r2SCAN+SOC predicts that CrFeAlB2 in Amm2, No. 38 has a magnetization due to electron spin of 0.25 T. r2SCAN+SOC gives GdBiV2O8 in I-4m2 a magnetization due to electron spin of 0.48 T. r2SCAN+SOC predicts that PdV4Se8 in F-43m, No. 216 has a magnetization due to electron spin of 0.30 T. r2SCAN+SOC gives Ni24Ir5 in I-43m, No. 217 a magnetization due to electron spin of 0.82 T. r2SCAN+SOC predicts that Fe3Ni in Fm-3m, No. 225 has a magnetization due to electron spin of 2.36 T. Experimentally, Mn2CoAl (F-43m) has a saturation moment per atom of 0.5 μB (polycrystal, 5 K, SQUID magnetometry). r2SCAN+SOC predicts that Mn2CoAl in P4mm, No. 99 has a magnetization due to electron spin of 0.38 T. r2SCAN+SOC predicts that Ti2FeAl in P4/mmm has a magnetization due to electron spin of 0.07 T. r2SCAN+SOC predicts that FeRhIrAl in F-43m has a magnetization due to electron spin of 1.01 T. r2SCAN+SOC gives ScNi3 in Pm-3m, No. 221 a magnetization due to electron spin of 0.15 T. r2SCAN+SOC gives Mn2CoB2 in P4/mbm a magnetization due to electron spin of 1.78 T. r2SCAN+SOC gives Sc4FeGa12 in Im-3m, No. 229 a magnetization due to electron spin of 0.06 T. r2SCAN+SOC gives Fe3Sb in Fm-3m, No. 225 a magnetization due to electron spin of 1.57 T. r2SCAN+SOC predicts that TiCoPtIn in F-43m, No. 216 has a magnetization due to electron spin of 0.37 T. r2SCAN+SOC predicts that τ-Zr2Co21B6 has a magnetization due to electron spin of 1.09 T. r2SCAN+SOC gives Mn5P in Cmmm, No. 65 a magnetization due to electron spin of 0.38 T. r2SCAN+SOC predicts that Y2Co3Al in R-3m, No. 166 has a magnetization due to electron spin of 0.46 T.